First-principles data

PBE gives cubic K$_{2}$MgNiF$_{6}$ (No. 225) (at 5 GPa) (remark: doubtful) a maximum spin magnetic moment on a single atom of 1.699 μ_B.
r2SCAN+D3(BJ) gives hexagonal barium diiodide (BaI$_{2}$) (No. 189) a volume per atom of 41.7 Å3/atom. Experiment gives BaI2 (Pnma) a volume of 42.18 Å³/atom (diffraction).
PBEsol predicts that B2 ScRu (No. 221) (+3% uniaxial strain along [110]) (remark: without LO-TO splitting) has a highest optical phonon frequency at Γ of 226 1/cm.
LAK predicts that tetragonal Ca$_{2}$FeTaO$_{6}$ (No. 123) (remark: doubtful: it includes the strain energy of another functional's geometry) has an E$_{form}$ of -2.91 eV atom⁻¹.
PBE gives trigonal HfZrNbN$_{3}$ (No. 156) an E$_{form}$ of -1.49 eV atom⁻¹.
optB86b-vdW+U gives cubic zinc chromite (ZnCr$_{2}$O$_{4}$) (No. 227) (-2.4% biaxial strain in the (001) plane) (remark: not the ground state) a total magnetic moment per atom of 0.86 μB/atom.
PBE gives monoclinic Zr$_{2}$Pd$_{5}$Zn$_{5}$ (No. 8) an E$_{form}$ of -0.41 eV atom⁻¹.
MACE-MPA-0 (machine-learned potential) predicts that AlTaO4 (I41/amd) has a bulk modulus of 236 GPa.
PBEsol predicts that GaBSb2 (P-4m2) has a G$_{VRH}$ of 44.64 GPa, a Young's modulus E in the Hill approximation of 111.0 GPa, an elastic stiffness coefficient c$_{11}$ of 133.8 GPa, an elastic stiffness coefficient c$_{12}$ of 29.95 GPa, an elastic stiffness coefficient c$_{13}$ of 48.60 GPa and an elastic stiffness coefficient c$_{33}$ of 126.2 GPa.
GFN1-xTB (tight binding) gives CuAu-ordered GaInP$_{2}$ (No. 115) (+2.4% biaxial strain in the (001) plane) a volume per atom of 24.6 Å3/atom.
vdW-DF-cx gives InTe (C2/m) (at 1.5 GPa) a volume per atom of 29.1 Å3/atom. Measurements on InTe (Fm-3m) at ambient pressure find a volume of 29.22 Å³/atom (diffraction).
MACE-MPA-0 (machine-learned potential) gives monoclinic Ba$_{2}$YCu$_{5}$S$_{6}$ (No. 12) (-0.75% biaxial strain in the (100) plane) a volume per atom of 20.5 Å3/atom.
PBE gives molybdenum (Mo) a volume per atom of 15.8 Å3/atom. When it is measured, the volume is 15.59 Å³/atom (diffraction).
PBEsol gives tetragonal BaPbZr$_{2}$O$_{6}$ (No. 107) (-0.5% uniaxial strain along [100]) a volume per atom of 14.6 Å3/atom.
HSE06@PBE predicts that tetragonal hafnium germanate (HfGeO$_{4}$) (No. 115) has a calculated VBM–CBM gap of 2.34 eV.
PBEsol gives zinc-blende ZnS (+0.75% biaxial strain in the (110) plane) an ε$_{s}$ of 9.1. Experiment gives unstrained ZnS (cubic, F-43m) a static permittivity of 8.2 (single crystal, free (constant stress)).
PET-OMAD-S+D3(BJ) (machine-learned potential) gives 6H-cadmium(II) iodide (No. 164) a lowest zone-center optical phonon frequency (negative if imaginary) of 18.19 1/cm.
PBE predicts that rhombohedral Pb$_{2}$SnTiO$_{6}$ (No. 160) (-2% biaxial strain in the (0001) plane) has a volume per atom of 13.2 Å3/atom.
PBE+U gives orthorhombic NiV$_{3}$O$_{6}$F$_{2}$ (No. 38) a maximum spin magnetic moment on a single atom of 1.790 μ_B.
PBE gives trigonal VWN$_{2}$ (No. 164) (on the lattice of CrWN2) a density of electronic states g(E) within roughly 0.2 eV on either side of the Fermi level of 0.485 states/eV per atom and a mean magnitude of the group velocity on the Fermi surface of 4.976 10⁵ m/s.
PET-OMat-S (machine-learned potential) predicts that tetragonal LaTeCl (No. 129) (-3.6% uniaxial strain along [110]) has an energy relative to the unstrained structure of 11.14 meV atom⁻¹ and a σ$_{uniaxial}$ (tensile > 0) of -3.591 GPa.
HSE06@PBE gives monoclinic Ge$_{2}$SeTe (No. 11) (+1.2% shear strain between [010] and [100]) a calculated minimum direct band gap of 0.523 eV.
PBEsol predicts that brizziite (sodium metaantimonate) (+0.5% biaxial strain in the (0001) plane) (remark: without LO-TO splitting) has a highest optical phonon frequency at Γ of 635 1/cm.
MACE-MPA-0 (machine-learned potential) predicts that rhombohedral Mg$_{2}$SnSiO$_{6}$ (No. 146) has an elastic stiffness coefficient c$_{44}$ of 65.51 GPa, a Voigt-Reuss-Hill Poisson ratio ν$_{VRH}$ of 0.269, a v$_{L}$ (polycrystal) of 7.567 km/s, a shear sound speed (polycrystalline) of 4.257 km/s and a Debye temperature from elastic wave velocities of 647.0 K.